Simulation summary

| formula | space group | case | functional | result | lab value |
|---|---|---|---|---|---|
| InGa$_2$Al$_5$N$_8$ (indium gallium aluminum nitride) | No. 156 | point defect Sn$_{In}$, substitution level 1/4 | r2SCAN | unit-cell edge length a 3.170 Å; c 20.73 Å; ⟨d⟩ from the doped site to its 4 NNs 2.096 Å; volume change per atom 0.168 % | - |
| Co2Pd | I4/mmm | - | PBEsol | unit-cell edge length a 2.607 Å; c 10.51 Å | - |
| CCsFO$_3$Pb | No. 187 | point defect Sn$_{Pb}$, substitution level 1/6 | r2SCAN | unit-cell edge length a 5.408 Å; c 4.971 Å; volume change per atom -0.488 % | - |
| K2Li2SSe | P4mm | - | r2SCAN | unit-cell edge length a 4.404 Å; c 7.094 Å | - |
| Ca$_2$Nb$_3$O$_8$ (calcium niobium oxide) | No. 12 | point defect Bi$_{Nb}$ (site 2 of 2), substitution level 1/6 | r2SCAN | unit-cell edge length a 11.46 Å; b lattice parameter 6.465 Å; c 5.223 Å; ⟨d⟩ from the doped site to its 6 NNs 2.309 Å; volume change per atom 4.761 % | - |
| intermetallic Ba$_5$Au$_2$Ga | No. 69 | point defect Ag$_{Au}$, substitution level 1/8 | PBEsol | unit-cell edge length a 12.31 Å; b lattice parameter 12.31 Å; c 15.48 Å; mean separation between the doped site and its nearest neighbour (NN) 2.885 Å; volume change per atom 0.398 % | - |
| intermetallic Nb$_6$FeSn$_2$ | No. 157 | point defect As$_{Sn}$, substitution level 1/6 | r2SCAN | unit-cell edge length a 7.385 Å; c 3.412 Å; ⟨d⟩ from the doped site to its 9 NNs 2.741 Å; volume change per atom -1.576 % | - |
| ZnTe (zinc telluride) | No. 181 | point defect W$_{Zn}$, substitution level 1/12 | r2SCAN | unit-cell edge length a 4.287 Å; c 9.798 Å; ⟨d⟩ from the doped site to its 4 NNs 2.767 Å; volume change per atom 0.738 % | - |
| K2TlInO4 | P2/m | Ga substituting for In, 1 in 4 | r2SCAN | unit-cell edge length a 5.807 Å; b lattice parameter 3.342 Å; c 6.395 Å; ⟨d⟩ from the doped site to its 6 NNs 2.088 Å; volume change per atom -1.972 % | - |
| HfNb2Fe9 | R-3m | Zr substituting for Nb, 1 in 6 | PBEsol | unit-cell edge length a 4.732 Å; c 23.07 Å; ⟨d⟩ from the doped site to its 16 NNs 2.856 Å; volume change per atom 0.951 % | - |
| MgMoN2 | P63/mmc | Ga substituting for Mo, 12.5% Ga | r2SCAN | unit-cell edge length a 2.927 Å; c 10.46 Å; ⟨d⟩ from the doped site to its 6 NNs 2.134 Å; volume change per atom 0.653 % | - |
| AsIn$_7$Sb$_6$ | No. 119 | - | r2SCAN | unit-cell edge length a 4.599 Å; c 45.31 Å | - |
| Pd$_2$B (palladium boride) | No. 58 | - | r2SCAN | unit-cell edge length a 4.712 Å; b lattice parameter 5.135 Å; c 3.146 Å | a = 4.692, b = 5.127, c = 3.11 Å (diffraction, on the paper's own axes) |
| AgInGa$_4$Te$_8$ (silver indium gallium telluride) | No. 5 | point defect As$_{Te}$ (site 1 of 4), 6.25% As doping | r2SCAN | unit-cell edge length a 8.660 Å; b lattice parameter 11.87 Å; c 8.634 Å; ⟨d⟩ from the doped site to its 3 NNs 2.508 Å; volume change per atom -2.314 % | - |
| intermetallic Zr$_2$AuAg | No. 99 | - | r2SCAN | unit-cell edge length a 3.512 Å; c 6.466 Å; volumetric mass density 10.15 g/cc; ⟨d$_{NN}$⟩ 2.903 Å; closest atom–atom distance 2.885 Å | - |
| KBa$_2$BiO (potassium barium bismuth oxide) | No. 10 | point defect Cl$_{O}$, substitution level 1/6 | r2SCAN | unit-cell edge length a 5.383 Å; b lattice parameter 5.532 Å; c 5.519 Å; ⟨d⟩ from the doped site to its 6 NNs 3.004 Å; volume change per atom 4.370 % | - |